| crystal | symmetry | experimental value | functional | result |
|---|---|---|---|---|
| LuO(OH) (lutetium oxyhydroxide) | P21/m | - | r2SCAN shifted to the HSE06 gap | refractive index along c* at a wavelength of 589 nm 1.86; refractive index along the a axis at 589 nm 1.91; index of refraction along b at a wavelength of 589 nm 1.91 |
| Na2LiBiCl6 | R3 | - | r2SCAN+rVV10 shifted to the HSE06 gap | refractive index perpendicular to the c axis at 589 nm 1.91; real part of the refractive index for E ∥ c at 589 nm 1.90 |
| Cu2GaO4Ru | P-3m1 | - | r2SCAN shifted to the HSE06 gap | refractive index perpendicular to the c axis at 589 nm 3.48; real part of the refractive index for E ∥ c at 589 nm 2.68 |
| AgBrCl2Pb | P21/m | - | r2SCAN+rVV10 shifted to the HSE06 gap | refractive index (589 nm, nearly ⊥ ab plane) 2.18; index of refraction at 6° to the a-axis for a wavelength of 589 nm 2.23; index of refraction along b at a wavelength of 589 nm 2.24 |
| CaAg2MgCl6 | R3 | - | r2SCAN shifted to the HSE06 gap | refractive index perpendicular to the c axis at 589 nm 1.83; real part of the refractive index for E ∥ c at 589 nm 1.80 |
| GaK3S3 | P21/c | - | r2SCAN+rVV10 shifted to the HSE06 gap | index of refraction at 52° to the a-axis for a wavelength of 589 nm 1.97; index of refraction along b at a wavelength of 589 nm 1.98; refractive index (589 nm, 14° from c) 2.01 |
| MoO6PaZr | P-31c | - | r2SCAN+U shifted to the HSE06 gap | refractive index perpendicular to the c axis at 589 nm 2.39; real part of the refractive index for E ∥ c at 589 nm 2.17 |
| C6FeN6Sn2 | P-3 | - | r2SCAN+rVV10 shifted to the HSE06 gap | refractive index perpendicular to the c axis at 589 nm 2.09; real part of the refractive index for E ∥ c at 589 nm 1.97 |
| B2Mg3O8Ti | Pmc21 | B2Mg3O8Ti (warwickite, Pnma): refractive index 1.809 (at 589 nm, middle principal value) | r2SCAN shifted to the HSE06 gap | refractive index along the a axis at 589 nm 1.83; index of refraction along b at a wavelength of 589 nm 1.90; real part of the refractive index for E ∥ c at 589 nm 1.80 |
| C16H20AuN4NaO4S6 | P-1 | - | r2SCAN+rVV10 shifted to the HSE06 gap | refractive index (589 nm, 15° from c) 1.67; index of refraction at 16° to the a-axis for a wavelength of 589 nm 2.05; principal refractive index at 589 nm (24° from b) 3.91 |
| F8HgNa2Sr | P2/m | - | r2SCAN shifted to the HSE06 gap | index of refraction along b at a wavelength of 589 nm 1.63; index of refraction at 35° to the a-axis for a wavelength of 589 nm 1.47; refractive index (589 nm, 40° from c) 2.25 |
| Cl2Cs2F4Se | I4/mmm | - | r2SCAN+rVV10 shifted to the HSE06 gap | refractive index perpendicular to the c axis at 589 nm 1.73; real part of the refractive index for E ∥ c at 589 nm 2.38 |
| La4N2O3 | C2/m | - | r2SCAN shifted to the HSE06 gap | index of refraction at 25° to the a-axis for a wavelength of 589 nm 2.32; refractive index (589 nm, 60° from c) 2.37; index of refraction along b at a wavelength of 589 nm 2.38 |
| Tl3Pm2ErTe6 | C2/m | - | r2SCAN+rVV10 shifted to the HSE06 gap | index of refraction along b at a wavelength of 589 nm 3.56; index of refraction at 4° to the a-axis for a wavelength of 589 nm 3.56; refractive index (589 nm, nearly ⊥ ab plane) 3.59 |
| FrCu3SeS | P3m1 | - | r2SCAN+rVV10 shifted to the HSE06 gap | refractive index perpendicular to the c axis at 589 nm 2.57; real part of the refractive index for E ∥ c at 589 nm 2.16 |
| LiMn2O2(SO4)2 | P1 | - | r2SCAN+U shifted to the HSE06 gap | real part of the refractive index for E ∥ c at 589 nm 0.92; index of refraction at 47° to the a-axis for a wavelength of 589 nm 1.76; principal refractive index at 589 nm (35° from b) 1.91 |
| CrNaS4Sn | Pm | - | r2SCAN shifted to the HSE06 gap | refractive index along c* at a wavelength of 589 nm 2.42; index of refraction along b at a wavelength of 589 nm 2.82; refractive index along the a axis at 589 nm 2.86 |
| FHNa2O | P21/m | - | r2SCAN+rVV10 shifted to the HSE06 gap | index of refraction along b at a wavelength of 589 nm 1.40; refractive index (589 nm, 9° from c) 1.41; refractive index at 589 nm nearly parallel to a* 1.43 |
| CaO6Si2Zn | C2/c | refractive index 1.72 (powder, at 589 nm, middle principal value, optical microscopy) | r2SCAN shifted to the HSE06 gap | index of refraction at 11° to the a-axis for a wavelength of 589 nm 1.63; index of refraction along b at a wavelength of 589 nm 1.65; refractive index (589 nm, 31° from c) 1.68 |
| BHO3Sr | P21/c | - | r2SCAN shifted to the HSE06 gap | refractive index (589 nm, 30° from c) 1.57; index of refraction along b at a wavelength of 589 nm 1.64; index of refraction at 53° to the a-axis for a wavelength of 589 nm 1.65 |
| BaZr4N6 | Cmcm | - | r2SCAN shifted to the HSE06 gap | refractive index along the a axis at 589 nm 3.41; index of refraction along b at a wavelength of 589 nm 3.33; real part of the refractive index for E ∥ c at 589 nm 3.10 |
| BaSrLaBiO6 | Pc | - | r2SCAN shifted to the HSE06 gap | refractive index (589 nm, nearly ⊥ ab plane) 2.03; index of refraction along b at a wavelength of 589 nm 2.07; index of refraction at 9° to the a-axis for a wavelength of 589 nm 2.07 |
| CsF7MnZr | Cmcm | - | r2SCAN+U shifted to the HSE06 gap | refractive index along the a axis at 589 nm 1.55; index of refraction along b at a wavelength of 589 nm 1.54; real part of the refractive index for E ∥ c at 589 nm 1.54 |
| GeRb3Se3 | C2/m | - | r2SCAN+rVV10 shifted to the HSE06 gap | index of refraction along b at a wavelength of 589 nm 2.21; index of refraction at 7° to the a-axis for a wavelength of 589 nm 2.21; refractive index (589 nm, nearly ⊥ ab plane) 2.23 |
| C3H10N2O2 | Pna21 | - | r2SCAN+rVV10 shifted to the HSE06 gap | refractive index along the a axis at 589 nm 1.55; index of refraction along b at a wavelength of 589 nm 1.47; real part of the refractive index for E ∥ c at 589 nm 1.57 |
| FIOSr2 | Cmme | - | r2SCAN+rVV10 shifted to the HSE06 gap | refractive index along the a axis at 589 nm 1.90; index of refraction along b at a wavelength of 589 nm 1.83; real part of the refractive index for E ∥ c at 589 nm 1.89 |
| Br4LiNa2Tl | Cmcm | - | r2SCAN shifted to the HSE06 gap+SOC | refractive index along the a axis at 589 nm 1.92; index of refraction along b at a wavelength of 589 nm 1.92; real part of the refractive index for E ∥ c at 589 nm 1.89 |
| La2LiO6Ta | P21/c | - | r2SCAN shifted to the HSE06 gap | refractive index (589 nm, 18° from c) 2.08; index of refraction along b at a wavelength of 589 nm 2.10; index of refraction at 17° to the a-axis for a wavelength of 589 nm 2.11 |
| Cl8Li2MnSr | P-1 | - | r2SCAN+U+rVV10 shifted to the HSE06 gap | principal refractive index at 589 nm (48° from b) 2.02; index of refraction at 43° to the a-axis for a wavelength of 589 nm 2.14; index of refraction at 48° to the a-axis for a wavelength of 589 nm 2.28 |
| La3GaSe6 | Cmc21 | - | r2SCAN+rVV10 shifted to the HSE06 gap | refractive index along the a axis at 589 nm 2.78; index of refraction along b at a wavelength of 589 nm 2.73; real part of the refractive index for E ∥ c at 589 nm 2.81 |
| CaO3Re | Imm2 | - | r2SCAN shifted to the HSE06 gap | refractive index along the a axis at 589 nm 2.97; index of refraction along b at a wavelength of 589 nm 2.16; real part of the refractive index for E ∥ c at 589 nm 2.08 |
| CsLi2TaSe4 | Ama2 | - | r2SCAN+rVV10 shifted to the HSE06 gap | refractive index along the a axis at 589 nm 2.24; index of refraction along b at a wavelength of 589 nm 2.25; real part of the refractive index for E ∥ c at 589 nm 2.29 |